Q: What does PBE0 give for Sc7AlN8 (P4/mmm)?
A: The cell volume per atom is 11.0 Å³ per atom.

Q: What does DD-r²SCANH+SOC give for BaLaI5 (C2/c)?
A: The calculated energy band gap is 3.79 eV.

Task: estimate the DFT (r2SCAN) result for Cd2AsI (I-42d).
Answer: cell volume per atom 34.0 Å³ per atom

Task: estimate the hybrid DFT (HSE06) result for AlInGa2S4Se2 (P1).
Answer: calculated energy band gap 1.66 eV

Task: estimate the DFT-LDA result for Sn2As2STe4 (P-3m1) (keeping the Sn2Sb2STe4 lattice).
Answer: minimum optical phonon frequency ω_min at the Γ point (imaginary modes negative) -60.28 cm^-1

Q: What does DFT (r2SCAN) give for MgAgAlTe3 (Cm)?
A: The heat of formation is -0.62 eV per atom.

Q: What does DFT (PBEsol) give for InAl4N2As3 (I-4m2)?
A: The minimum optical phonon frequency ω_min at the Γ point (imaginary modes negative) is 41.83 cm^-1.

Q: What does DFT (PBEsol) give for CaTiO3 (R-3)?
A: The cell volume per atom is 11.9 Å³ per atom.
When CaTiO3 (Pnma) is measured, the volume is 11.18 Å³/atom (diffraction).